First-principles data

In experiments on Sr3Fe2O6 (I4/mmm), the formation enthalpy is -684.6 kcal/mol (298 K). Calculations on Ruddlesden-Popper Sr$_{3}$Fe$_{2}$O$_{6}$ with HSE06 hybrid DFT yield a formation energy of -2.4 eV per atom.
Calculations on monoclinic Fe7 Mn6 in C2/m with r2SCAN meta-GGA yield a magnetic moment of 0.0 μB per atom.
Calculations on the (130) surface of Zr2ZnIn3 in Cmmm with r2SCAN meta-GGA yield a surface energy of 1.4 J/m².
Calculations on tetragonal Al1 Sb2 Ti5 in I4/mcm (pH: 7) with a Pourbaix diagram (r2SCAN, with tabulated energies of ions and oxides) yield a driving force to decompose in water at pH 7 and 0 V of 2.69 eV per atom, a share of its atoms other than O and H that dissolve or leave as gas at pH 7 and 0 V of 0.00 % and a volume of the solids with oxygen that it turns into at pH 7 and 0 V, over its own of 1.4.
With r2SCAN meta-GGA, we obtain for orthorhombic Ca1 Fe1 O1 Se1 in Cmc2$_{1}$ a density of 4.22 g/cm³, an energy above competing phases of 45 meV/atom and a cohesive energy of 4.86 eV/atom.
Calculations on In4SnSe8 in R3m with r2SCAN meta-GGA yield an electronic permittivity by r2SCAN of 8.85.
With r2SCAN meta-GGA, we obtain for orthorhombic C1 Ge1 Ti3 in Cmcm a magnetic moment of 0.0 μB per atom.
With r2SCAN meta-GGA, we obtain for tetragonal Al2 Ir1 O6 in P4$_{2}$/mnm a largest atomic moment of 0.34 μB, a magnetisation of 0.00 T, a size of the spin polarisation at Fermi level of 0.00 % and a lead of parallel spins over the best other order of -13 meV per magnetic atom.